## B1 Nb6 Si1 (No. 38)
DFT (r2SCAN) results
magnetic moment per atom: 0.00 Bohr magnetons per atom

## NpPd2Te (Fm-3m)
r²SCAN+rVV10 results
average volume per atom: 20.4 Å³/atom

## Cd1 Cs1 Cu3 F12 (No. 166)
hybrid DFT (HSE06) results
ΔE$_{f}$: -1.85 eV/atom

## F1 K3 Te1 (No. 221)
r²SCAN+rVV10 results
average volume per atom: 28.3 Å³/atom

## Cl12 Fe4 K3 (No. 6)
r²SCAN+U+rVV10 results
average volume per atom: 23.9 Å³/atom

## Gd1 Pt2 Si2 (No. 129)
DFT (r2SCAN) results
elastic shear modulus: 43.6 GPa
elastic modulus: 120 GPa

## Br6 Nb1 Te3 (No. 2)
r²SCAN+rVV10 results
ρ: 4.97 g/cm^3
energy relative to competing phases: 37 meV/atom
cohesive energy of the solid: 2.94 eV/atom
density of states at the Fermi level: 0.12 per eV per atom

## Sb2O3 (Pnma)
DFT (r2SCAN) results
average volume per atom: 18.5 Å³/atom
experiment: Sb2O3 (Fd-3m): volume 17.17 Å³/atom (diffraction)

## Ag2 Cl6 Mo1 (No. 148)
r²SCAN+U+rVV10 results
ΔE$_{f}$: -0.87 eV/atom

## perovskite rubidium copper trifluoride (No. 140)
DFT (r2SCAN) results
ρ: 4.81 g/cm^3
energy relative to competing phases: -47 meV/atom
cohesive energy of the solid: 3.84 eV/atom

## Cs1 Fe1 P1 (No. 129)
DFT-PBE results
magnetic moment per atom: 0.06 Bohr magnetons per atom

## Ge2 Na2 O7 Pb1 (No. 2)
the learned potential PET-MAD, at its own relaxed structure and not DFT's results
volume V after geometry optimisation with a machine-learned force field: 13.43 Å³/atom
E$_{f}$ (MLIP energies, MLIP-relaxed geometries): -1.673 eV/atom
formation energy with respect to competing phases, with relaxations and energies from the same ML interatomic potential: 12 meV/atom